DFT results

[HSEsol] rock-salt CaO (space group Fm-3m): calculated largest gap near E_F = 5.216 eV, calculated HOMO-LUMO gap = 5.216 eV; vs expt.: band gap = 7.0 eV
[AM05] Ba2YNbO6 (space group Fm-3m), (110) surface, 11.9 Å film (remark: doubtful: it includes the strain energy of another functional's geometry): surface energy per unit area = 1.26 J m⁻²
[DFT-PBEsol] PrLi3Sb2 (space group P-3m1): electronic DOS in a window of about ±0.4 eV centered on the Fermi energy = 0.975 states/eV per atom, spin polarization ratio near the Fermi energy = 93.75 %, largest atomic spin magnetic moment = 2.096 μB
[vdW-DF-cx] BiFeO3 (space group R-3), Zn substituting for Bi, 1 in 8 (remark: doubtful: it includes the strain energy of another functional's geometry): substitution energy = -2.87 eV
[DFT-HSE06] InGaSe3 (space group Cc), (010) surface, 6.0 Å film: calculated VBM–CBM gap = 2.41 eV
[DFT-HSE06] Ag3PTe4 (space group Pmn21), (100) surface, 8.6 Å film: calculated lowest direct band-gap energy E_dir = 1.915 eV
[DFT-PBEsol] PtLaBN (space group P4/nmm), substitutional Y on the La site (YLa), 1 of 8 replaced: substitution energy = -0.09 eV
[SevenNet-l3i5 (machine-learned potential)] Ti6Sn2O (space group P-3m1): formation energy per atom = -0.94 eV atom⁻¹
[DFT-r2SCAN] Al2AgTi (space group I-4m2), neutral Ag-on-Al antisite defect (AgAl) (site 1 of 2), 36 atoms/cell: electronic DOS in a window of about ±0.4 eV centered on the Fermi energy = 0.759 states/eV per atom
[DFT-PBEsol] SnSc3O (space group C2/m), substitutional Mn on the Sn site (MnSn), 1 of 6 replaced: length of lattice vector a = 8.746 Å, b-axis lattice constant = 8.747 Å, length of lattice vector c = 4.375 Å, avg. dopant–NN distance (12 neighbors) = 3.013 Å, relative change in mean atomic volume = -1.658 %
[DFT-r2SCAN] Cu2GeSe3 (space group P31m): length of lattice vector a = 6.831 Å, length of lattice vector c = 6.476 Å
[MACE-MPA-0 (machine-learned potential)] Sn2Ge7C3 (space group Cm), neutral Ge vacancy (VGe) (site 1 of 7), 48-atom host supercell, chemical potentials taken from the elemental phases: formation energy = 0.81 eV
[revTPSS] BiMgRb (space group P4/nmm), (100)-oriented surface, thickness t = 7.4 Å: IP = 3.38 eV
[DFT-r2SCAN] Ga2SiS (space group I-42d): V/N = 21.5 Å3/atom
[DFT-HSE06] stannite HgCu2SiTe4 (space group I-42m), substitutional Mo on the Cu site (MoCu), 1 of 8 replaced (remark: doubtful): substitution energy = 3.35 eV
[DFT (LDA)] AlNi12Si3 (space group P4/mmm): electronic DOS in a window of about ±0.4 eV centered on the Fermi energy = 0.794 states/eV per atom
[DFT-r2SCAN] AuLa2 (space group Pnma), substitutional Ag on the Au site (AgAu), 1 of 8 replaced: length of lattice vector a = 7.466 Å, b-axis lattice constant = 5.197 Å, length of lattice vector c = 9.493 Å, avg. dopant–NN distance (7 neighbors) = 3.203 Å, relative change in mean atomic volume = 0.295 %
[DFT-r2SCAN] SnTiScN (space group P63mc), (11-20)-oriented surface, thickness t = 7.9 Å: surface energy per unit area = 1.48 J m⁻²
[DFT-r2SCAN] Ag3AsSe4 (space group P-43m), substitutional Ge on the As site (GeAs), 1 of 4 replaced: length of lattice vector a = 5.931 Å, avg. dopant–NN distance (4 neighbors) = 2.388 Å, relative change in mean atomic volume = -0.330 %
[DFT-PBEsol] NiErC2 (space group Amm2), substitutional Lu on the Er site (LuEr), dopant: Lu, 25%: length of lattice vector a = 3.485 Å, b-axis lattice constant = 4.481 Å, length of lattice vector c = 5.914 Å, avg. dopant–NN distance (14 neighbors) = 2.714 Å, relative change in mean atomic volume = -1.138 %
[DFT-PBEsol] CaSr2 (space group I4/mmm) (remark: doubtful): Fermi-surface average of v_F = 2.616 10⁵ m/s
[DFT-PBEsol] CoRu7 (space group P-6m2): wavenumber of the lowest-lying optical phonon at the Brillouin zone centre (negative if imaginary) = 66.96 cm^-1
[r2SCAN+D4] BSi2P (space group I-42d), (110) surface, 8.8 Å film: vacuum work function = 4.79 eV
[DFT (LDA)] Co7Fe6Mn (space group P2/m): electronic DOS in a window of about ±0.4 eV centered on the Fermi energy = 0.968 states/eV per atom, spin polarization ratio near the Fermi energy = -46.05 %, largest atomic spin magnetic moment = 2.650 μB